MgCd3Hg3Te7 in Cm, selenium on the tellurium site (site 2 of 7), 1 out of 21 by PBE0 => computed widest band gap in the vicinity of the Fermi level 1.296 eV, computed highest occupied to lowest unoccupied eigenvalue gap 1.296 eV
La2Rh4AgSb3 in P-4m2, yttrium on the lanthanum site, 1 out of 8 by DFT-PBEsol => electronic density of states near the Fermi level (within about 0.4 eV) 0.610 states/eV per atom
hexagonal perovskite Ba5Nb4O15, selenium on the oxygen site (site 3 of 3), 1 out of 15 by DD-r²SCANH => computed widest band gap in the vicinity of the Fermi level 2.983 eV, computed highest occupied to lowest unoccupied eigenvalue gap 2.983 eV; vs observed: undoped Ba5Nb4O15 (layered perovskite, P-3m1): band gap = 3.85 eV
ZrAuIn in F-43m, (110) surface, d_slab = 6.8 Å by DFT-PBEsol => E_vac − EF 4.2 eV
Zr2Sn in I4/mcm, (101) surface, d_slab = 10.9 Å by DFT-HSE06 => electronic density of states near the Fermi level (within about 0.2 eV) 0.511 states/eV per atom
ZnHfN2 in P3m1, Ge substituting for N (6-fold site), 1 in 18 by r²SCAN+D3(BJ) (remark: doubtful: it includes the strain energy of another functional's geometry) => ΔE_sub 4.6 eV
Ta4W, film, in (100) orientation,, roughly 7 Å in thickness, corresponding to a {210} face of the cubic parent by DFT-HSE06 => electronic density of states near the Fermi level (within about 0.2 eV) 0.651 states/eV per atom
NdAlGe2 in P-3m1 by DFT-r2SCAN => electronic density of states near the Fermi level (within about 0.4 eV) 0.862 states/eV per atom, spin polarization near the Fermi level 69.42 %, largest local spin magnetic moment μ_spin 2.926 μB
HfZrW2C4 in C2/m, (010) surface, d_slab = 6.3 Å by DFT-r2SCAN => mean nearest-neighbour distance 2.083 Å, film thickness measured between the outermost atomic centers 4.768 Å, minimum atomic pair distance r_min 1.992 Å
LaInAl in Pnma, thallium on the indium site, 25% Tl-doped by DFT-r2SCAN => electronic density of states near the Fermi level (within about 0.4 eV) 0.632 states/eV per atom
In5Ga3Te2Se6 in P1, Bi substituting for Se (site 3 of 6), 1 in 12 by r²SCAN+D3(BJ) (remark: doubtful) => net spin magnetic moment per cell 0.333 μB, largest local spin magnetic moment μ_spin 0.086 μB
CuAgBiO3 in Pc by DFT-r2SCAN => GH 27.87 GPa, VRH Young's modulus 74.69 GPa, largest normal-mode wavenumber at the simulation cell's Brillouin-zone center 513.5 1/cm, Poisson's ratio νH in the Hill approximation 0.340, vL (polycrystal) 3.698 km s⁻¹, shear sound speed (polycrystalline) 1.822 km s⁻¹
CrSi2 in Fddd by PET-OMat-S (machine-learned potential) => atomic volume 12 Å^3/atom; vs observed: CrSi2 (P6422): volume = 12.02 Å³/atom (diffraction)
β-MoB, (100) surface, d_slab = 9.4 Å by vdW-DF3-opt2 => E_vac − EF 4.7 eV
Hf3Zr2Se10 in C2/m by vdW-DF3-opt1 (remark: doubtful: it includes the strain energy of another functional's geometry) => E_form -1.4 eV per atom
SrGeF in R-3m, (11-20) surface, 8.1 Å film by DFT-HSE06 => electron affinity χ 2.7 eV
NbNiAs in Pnma, (100) surface, 6.2 Å film by HISS (remark: doubtful: it includes the strain energy of another functional's geometry) => surface energy σ 2.6 J/m²
Ag8Sb in I4/mmm, (110) surface, d_slab = 12.3 Å by r²SCAN+SOC => E_vac − EF 4.2 eV
Ni3AuInBi in P3m1 by DFT-r2SCAN => E_form 0.1 eV per atom
Ca2MgNi2 in Immm by DFT-r2SCAN => atomic volume 21 Å^3/atom
BaCaRh4In2 in P2/m by DFT-r2SCAN => atomic volume 24 Å^3/atom
Pd6Zn2B, film, in (111) orientation,, ~9 Å thick, indexed on the ordered crystal's axes by DFT-HSE06 (remark: doubtful) => electronic density of states near the Fermi level (within about 0.2 eV) 0.179 states/eV per atom
Be2Si2As3P in Pm by SOGGA11 => atomic volume 18 Å^3/atom
Sr2MnZnO2S2 in Cm, mercury on the zinc site, 1 out of 4 by SOGGA => computed widest band gap in the vicinity of the Fermi level 0.888 eV, computed highest occupied to lowest unoccupied eigenvalue gap 0.888 eV
ZrI2, neutral iodine vacancy defect (site 1 of 2) in a sheet, 36 atoms/cell by DFT-PBEsol => geometric thickness (center to center of the outermost atoms) 4.417 Å, avg. 1NN radial relaxation around the defect (+ outward, − inward) 0.027 Å, maximum atomic displacement in the host lattice 0.128 Å
Al4Co4Ni4Cu3Ag in Immm by DFT-PBEsol => atomic volume 11 Å^3/atom
Y2CoAl4Ge2 in I4/mmm by DFT-r2SCAN => atomic volume 18 Å^3/atom
MgTi in P4/nmm, (101) surface, d_slab = 10.9 Å by DFT-HSE06 => computed electronic band gap 0.0 eV
scheelite-type LuVO4 in I41/a, iridium on the vanadium site, 1 out of 4 by DFT-HSE06 => computed widest band gap in the vicinity of the Fermi level 1.845 eV, computed highest occupied to lowest unoccupied eigenvalue gap 1.845 eV, net spin magnetic moment per cell 2 μB, largest local spin magnetic moment μ_spin 1.158 μB; vs observed: undoped LuVO4 (I41/amd): band gap = 3.87 eV (luminescence excitation spectra)
Pd2AgSn in P4/mmm, Pt substituting for Pd (next to 8 Pd and 4 Sn), 1 in 16 by DFT-r2SCAN => electronic density of states near the Fermi level (within about 0.4 eV) 0.466 states/eV per atom
Na3Ba2SrAsSb2 in Amm2 by MS0 => average electron effective mass 0.30 m_e
CaAuAl4Ge2 in R-3m, indium on the aluminum site (next to 1 Au and 3 Ge), 1 out of 16 by r²SCAN+SOC => ΔE_sub 0.4 eV